DFT results

Task: estimate the r2SCAN meta-GGA result for C22H14 in P2_1.
Answer: r2SCAN band gap before spin-orbit correction 2.42 eV
Measurements on it find an optical gap of 3.2 eV (20 K, transmission EELS).

Q: What does r2SCAN meta-GGA give for Mn6Ru6Ga3Ge in R-3m?
A: The avg. Bader charge (Mn) is 0.56 e, the avg. Bader charge (Ru) is -0.69 e, the avg. Bader charge (Ga) is 0.19 e and the avg. Bader charge (Ge) is 0.19 e.

Task: estimate the r²SCAN+U result for SrV(BO3)2 in P-1.
Answer: energy above the hull (EAH) 47 meV per atom and density 3.83 g/cm³

Task: estimate the r2SCAN meta-GGA result for SrAg6Sn6 in Immm.
Answer: unscreened Drude plasma energy 4.84 eV, lowest principal unscreened plasma frequency 4.40 eV, lowest-energy plasmon 11.63 eV, −ε1/ε2 at 633 nm 0.48, solar absorptivity of the opaque material 29 % and luminous transmittance of a 10 nm thick film 17 %

Q: What does HSE06 hybrid DFT give for C3H5N5 in P2_1/c?
A: The theoretical Eg (direct) is 4.93 eV and the theoretical band gap with SOC is 4.93 eV.

Q: What does r2SCAN meta-GGA give for ordered In0.8Ga0.2Sn in Cmmm?
A: The (ρλ)_max (worst transport axis) is 10.8 ×10⁻¹⁶ Ω m².

Task: estimate the r2SCAN meta-GGA result for La2Rh3IrAs4 in P-4m2.
Answer: normalized volume derivative of the magnetic moment, (V/M)(dM/dV) 9.60 and hydrostatic bulk modulus 143 GPa

Task: estimate the HSE06 hybrid DFT result for CsC4O2N2H3S in C2/m.
Answer: theoretical band gap 4.14 eV

Q: What does HSE06 hybrid DFT give for KHg(CN)2Cl·H2O in Pnma?
A: The theoretical Eg (direct) is 4.34 eV, the theoretical band gap with SOC is 4.07 eV and the theoretical lowest direct energy gap with spin–orbit effects is 4.22 eV.

Task: estimate the r2SCAN meta-GGA result for Y4PtPSe2 in P2/m.
Answer: Fermi-level density of states 0.63 per eV per atom

Task: estimate the r2SCAN meta-GGA result for Ca2TiPd3Sb4 in P-4m2.
Answer: E_f -0.76 eV/atom

Task: estimate the r2SCAN meta-GGA result for EuMn2P2 in P-3m1.
Answer: normalized volume derivative of the magnetic moment, (V/M)(dM/dV) 0.31 and hydrostatic bulk modulus 60.1 GPa

Q: What does r2SCAN meta-GGA give for TaNi4Al5 in P4/mmm?
A: The avg. Bader charge (Ta) is -0.26 e, the avg. Bader charge (Ni) is -1.94 e and the avg. Bader charge (Al) is 1.60 e.

Q: What does r²SCAN+U give for CaCuMg6O8 in P4/mmm?
A: The energy above the hull (EAH) is 92 meV per atom and the density is 3.92 g/cm³.

Q: What does r2SCAN meta-GGA give for Ba5Ho8Zn4O21 in I4/m?
A: The Bader volume averaged over Ba sites is 22.9 Å³, the Bader volume averaged over Ho sites is 12.6 Å³, the Bader volume averaged over Zn sites is 9.4 Å³ and the Bader volume averaged over O sites is 13.3 Å³.

Q: What does r²SCAN shifted to the HSE06 gap give for LaNbRh2Sb2 in Pmn21?
A: The theoretical E_onset − Eg is 0.27 eV, the absorption threshold for vertical transitions at α = 10 μm⁻¹ is 1.72 eV, the direct absorption coefficient at 589 nm is 38 per μm and the η_max of an ideal 0.5 μm thick solar cell (direct transitions only) is 24.4 %.